Simulation summary

Pb3Ni2O5 (space group Cmmm)
functional: DFT (r2SCAN)
V/N: 15 Å3/atom

ReTiSe4 (space group Cmmm)
functional: DFT (PBEsol)
V/N: 21 Å3/atom

C4H12AgN2O6 (space group C2/c)
functional: HSE06+D3(BJ)
V/N: 9 Å3/atom

SrNbPO2 (space group P4/mmm)
functional: DFT (PBEsol)
V/N: 16 Å3/atom

TaSn2PtTe8 (space group P3m1)
functional: rev-vdW-DF2
V/N: 29 Å3/atom

γ-tellurium dioxide, uniaxial [001] strain of +1%
functional: DFT (r2SCAN)
V/N: 16 Å3/atom
expt.: unstrained TeO2 (P212121): volume = 15.23 Å³/atom (diffraction)

CuGe4Se5 (space group Immm)
functional: DFT (r2SCAN)
V/N: 21 Å3/atom

LaCO (space group C2/m)
functional: DFT (PBEsol)
V/N: 17 Å3/atom

CoPd2PtS6 (space group R-3)
functional: DFT (PBEsol)
V/N: 17 Å3/atom

Pb2Ge3C (space group Cm)
functional: DFT (r2SCAN)
V/N: 24 Å3/atom

Zr2NiGeSi (space group C2/m), (001) plane strained biaxially by -2.4%
functional: hybrid DFT (HSE06)
V/N: 16 Å3/atom

RbCdBiBr6 (space group P312)
functional: hybrid DFT (HSE06)
V/N: 40 Å3/atom

Zr3Si4C7 (space group R3m)
functional: DFT (r2SCAN)
V/N: 13 Å3/atom

NiRu6Al (space group P4/mmm)
functional: DFT (r2SCAN)
V/N: 13 Å3/atom

Y4Hf3Zr3O18 (space group Cm), at 2.5 GPa
functional: DFT (PBEsol)
V/N: 14 Å3/atom

Ca2NbBiO6 (space group R3)
functional: DFT (r2SCAN)
V/N: 14 Å3/atom